Computed values

With r2SCAN+D3(BJ), we obtain for Hg3S2Te (space group No. 119) a volume per atom of 28.5 Å^3/atom.
With GGA-PBE, we obtain for BeSO4 (space group I-4) (at 8 GPa) a volume per atom of 10.2 Å^3/atom. Measurements on BeSO4 (I-4) at ambient pressure find a volume of 11.59 Å³/atom (diffraction).
Calculations on In3AlP2Bi2 (space group No. 160) with GGA-PBEsol yield a volume per atom of 29.7 Å^3/atom.
With LDA, we obtain for body-centered cubic niobium a volume per atom of 17.1 Å^3/atom. In the lab, it shows a volume of 18.56 Å³/atom (diffraction).
With RPBE, we obtain for chalcopyrite copper gallium diselenide (space group No. 122) a volume per atom of 24.6 Å^3/atom. In the lab, CuGaSe2 (I-42d) shows a volume of 21.76 Å³/atom (293 K, diffraction).
With GGA-PBE, we obtain for rock salt gallium nitride (ε_biax = -1.5% in the (001) plane) a volume per atom of 9.6 Å^3/atom. Experiment gives unstrained GaN (P63mc) a volume of 11.52 Å³/atom (diffraction).
With SCAN, we obtain for rock salt vanadium carbide a volume per atom of 8.9 Å^3/atom. In the lab, VC (Fm-3m) shows a volume of 9.14 Å³/atom (diffraction).
With GGA-PBEsol, we obtain for ZrTa6C7 (space group R-3m) (+1.5% biaxial strain in the (0001) plane) a volume per atom of 11.4 Å^3/atom.
Calculations on CuSbTe2 (copper antimony ditelluride) (space group No. 160) with GGA-PBE yield a volume per atom of 32.6 Å^3/atom.
With MEAM (force field), we obtain for CoFe (space group Cmmm) (+0.5% uniaxial strain along [001]) a volume per atom of 11.4 Å^3/atom. In experiments on unstrained CoFe (Pm-3m), the volume is 11.66 Å³/atom (diffraction).
With PET-OMat-S+D3(BJ) (machine-learned potential), we obtain for Cs4NaLiSb2Cl12 (space group No. 139) ([001] axis strained uniaxially by -2%) a volume per atom of 30.1 Å^3/atom.
With GGA-PBEsol, we obtain for AuAg7InSn (space group Pm) (+0.8% uniaxial strain along [001]) a volume per atom of 18.2 Å^3/atom.
With GGA-PBE, we obtain for AgInAsCl (space group No. 24) (ε_biax = -1% in the (001) plane) a volume per atom of 29.5 Å^3/atom.
Calculations on Mn2AlGa2 (space group No. 65) with GGA-PBE yield a volume per atom of 14.3 Å^3/atom.
With r²SCAN, we obtain for B1-MoN (space group Fm-3m) a volume per atom of 10.1 Å^3/atom. In the lab, MoN (P63mc) shows a volume of 10.01 Å³/atom (diffraction).
Calculations on LaFeSe3 (space group No. 221) with LDA yield a volume per atom of 20.8 Å^3/atom.
Calculations on TiGeO4 (space group Cmmm) (+1.6% biaxial strain in the (001) plane) with GGA-PBE yield a volume per atom of 10.5 Å^3/atom.
Calculations on BN (boron nitride) (space group No. 187) (ε_biax = -3% in the (0001) plane) with LDA yield a volume per atom of 8.1 Å^3/atom. As measured, unstrained BN (F-43m) has a volume of 5.91 Å³/atom (diffraction).
Calculations on ordered RuGe0.5Si0.5 (space group No. 4) with MACE-MPA-0 (machine-learned potential) yield a volume per atom of 13.9 Å^3/atom.
Calculations on bcc aluminum (external pressure of 2 GPa) with EAM (force field) yield a volume per atom of 17.6 Å^3/atom. In experiments on Al (Fm-3m) at ambient pressure, the volume is 16.41 Å³/atom (diffraction).
Calculations on CdHg2Te3 (space group No. 5) with GGA-PBE yield a volume per atom of 34.2 Å^3/atom.
Calculations on SiGa (space group No. 119) with GGA-PBEsol yield a volume per atom of 16.5 Å^3/atom.
With GGA-PBEsol, we obtain for LiCuO2 (space group No. 156) a volume per atom of 9.4 Å^3/atom.
With GGA-PBE, we obtain for Ga2Al2N3P (space group No. 8) ([010] axis strained uniaxially by +2.4%) a volume per atom of 13.6 Å^3/atom.